DFT results

* TaMnFeSn (F-43m), (110) surface, 6.4 Å film: PBEsol+SOC (remark: doubtful: it includes the strain energy of another functional's geometry) surface formation energy 2.3 J m⁻²
* CaMgN12 (F222): HLE16 CBM effective mass 1.03 m_e
* Sc4In2AlN7 (Imm2), neutral In-on-Sc antisite defect (site 4 of 4), 28-site supercell: r2SCAN mean radial shift ⟨Δr⟩ of the defect's first neighbours (negative if inward) 0.044 Å, displacement d_max of the most displaced host atom 0.063 Å
* CaCu2Al2(100) slab (I4/mmm), 8.3 Å thick film: MS-B86bl E_vac − E_F 3.7 eV
* 3R-GaSe, Pb replacing Ga (site 2 of 2), 1/14 substitution: HSE06+D3(BJ) calculated largest energy gap near the Fermi level 0.823 eV, calculated highest occupied to lowest unoccupied eigenvalue gap 0.000 eV [lab value: undoped GaSe (R3m): band gap 2.0 eV]
* Rh4Zn3Sb (I4/mmm), Cd replacing Sb, 1/4 substitution: MS1 (remark: doubtful: it includes the strain energy of another functional's geometry) ΔE_sub 1.3 eV
* Cu3Ge (P6_3/mmc): LDA average DOS within approximately ±0.4 eV of the Fermi level 0.273 states/eV per atom
* BaRuZnP (P4/nmm): PET-OMAD-S (machine-learned potential) formation energy -0.6 eV atom⁻¹
* CsAgTeS3 (P2_1/c), Cd replacing Ag, 1/4 substitution: DD-RSH-CAM calculated highest occupied to lowest unoccupied eigenvalue gap 0.000 eV, largest atomic spin magnetic moment 0.154 μ_B
* CdSnZnO3 (P21/m), neutral Zn-on-Cd antisite, 24-atom cell, from the pure elements: mBEEF (remark: doubtful: it includes the strain energy of another functional's geometry) defect formation enthalpy ΔH_f 0.0 eV
* wurtzite ZnSe, Sn replacing Se, 1/18 substitution: r2SCAN+rVV10 ΔE_sub 4.1 eV
* Ti5MnRh6 (P2/m): r2SCAN a-axis length 4.457 Å, unit-cell parameter b 5.925 Å, c lattice constant 6.802 Å